Computed values

[GGA-PBE] 4H-elemental silicon: volume = 20.4 Å³/atom; vs measured: Si (Fd-3m): volume 20.02 Å³/atom (300 K, diffraction)
[PET-OMAD-S (machine-learned potential)] Sn3Ge7 (space group R3m): volume = 26.3 Å³/atom
[GGA-PBEsol] Ge3Si (space group P-6m2): volume = 22.2 Å³/atom
[SevenNet-l3i5 (machine-learned potential)] monoclinic hafnium dioxide (space group P21/c), P = 3 GPa: volume = 11.5 Å³/atom; vs measured: HfO2 (P21/c) at ambient pressure: volume 11.53 Å³/atom (diffraction)
[r²SCAN] Cs4S3Si3 (space group Fmm2): volume = 35.8 Å³/atom
[PET-OMat-S (machine-learned potential)] Hg5S4Te (space group I-4m2): volume = 28.8 Å³/atom
[GGA-PBE] HfN2Ti (space group P-6m2), uniaxially strained by +1% along [1-100]: volume = 10.9 Å³/atom
[MACE-MPA-0 (machine-learned potential)] strontium zirconium oxide (space group Amm2), P = 1.5 GPa: volume = 14.7 Å³/atom; vs measured: SrZrO3 (Pnma) at ambient pressure: volume 13.79 Å³/atom (diffraction)
[PBEsol+U] BiMn2O6Sb (space group R3), antiferromagnetic order between adjacent (0001) planes: volume = 12.4 Å³/atom
[MACE-MPA-0+D3(BJ) (machine-learned potential)] tetragonal indium sulphide, (001) in-plane biaxial strain of -1%: volume = 23.5 Å³/atom; vs measured: unstrained In2S3 (I41/amd): volume 23.49 Å³/atom (293 K, diffraction)
[MACE-MPA-0 (machine-learned potential)] Al2C2Cr3Ti (space group P3m1), uniaxially strained by +1% along [11-20]: volume = 11.8 Å³/atom
[Tersoff (force field)] silicon dioxide (space group Cmcm), (100) in-plane biaxial strain of -0.5%: volume = 19.7 Å³/atom; vs measured: unstrained SiO2 (P3121): volume 12.62 Å³/atom (diffraction)
[PBE+D3(BJ)] CdPbSeTe (space group Pmm2): volume = 37.5 Å³/atom
[SevenNet-0 (machine-learned potential)] silver(I) nitrate (space group R-3c): volume = 13.8 Å³/atom; vs measured: AgNO3 (Pbca): volume 12.97 Å³/atom (diffraction)
[GGA-PBEsol] K2TaNbO6 (space group P4/mmm), +1% biaxial strain in the (001) plane: volume = 12.9 Å³/atom
[GGA-PBEsol] FeTi (space group Pm-3m): volume = 12.4 Å³/atom; vs measured: volume 13.18 Å³/atom (diffraction)
[MACE-MPA-0 (machine-learned potential)] Gd2O3 (space group Ia-3): volume = 16.0 Å³/atom; vs measured: volume 15.70 Å³/atom (diffraction)
[GGA-PBE] Ge2K2O7Si2 (space group P-3m1): volume = 15.6 Å³/atom
[GGA-PBE] tetragonal CaTiO3 (space group I4/mcm): volume = 11.5 Å³/atom; vs measured: volume 11.76 Å³/atom (298 K, diffraction)
[r2SCAN+D3(BJ)] MoS2Te6W3 (space group Pm), uniaxially strained by -2.4% along [100]: volume = 24.1 Å³/atom
[MACE-MPA-0 (machine-learned potential)] S3SeZn4 (space group P3m1): volume = 21.1 Å³/atom
[GFN1-xTB (tight binding)] AsIn4P3 (space group R-3m), (10-10) in-plane biaxial strain of -2.4%: volume = 19.5 Å³/atom
[PET-MAD-S 1.6 (machine-learned potential)] IrCuGa6 (space group P-6m2), at 4 GPa: volume = 15.5 Å³/atom
[GGA-PBEsol] CuN2RbTi (space group P-4m2): volume = 16.4 Å³/atom
[PET-OMat-S (machine-learned potential)] Pt2Si3 (space group P63/mmc), uniaxially strained by +2% along [1-100]: volume = 16.4 Å³/atom
[PBE+U] K2La2O10V3 (space group I4/mmm): volume = 13.3 Å³/atom
[GGA-PBEsol] indium pyrosilicate (space group C2/m), uniaxially strained by +1.2% along [100]: volume = 12.1 Å³/atom; vs measured: unstrained In2Si2O7 (C2/m): volume 11.89 Å³/atom (300 K, diffraction)
[GGA-PBE] CoCuNb2 (space group P4/mmm): volume = 14.7 Å³/atom
[PET-OMat-S (machine-learned potential)] CCu6Te (space group P-6m2): volume = 14.4 Å³/atom
[r²SCAN] Hf4N7Ti3 (space group R-3m): volume = 10.7 Å³/atom
[GGA-PBE] Al3NiRu2 (space group P-3m1): volume = 13.0 Å³/atom
[GGA-PBE] lithium metatantalate (space group C2/c): volume = 12.3 Å³/atom; vs measured: LiTaO3 (R3c): volume 10.57 Å³/atom (293 K, diffraction)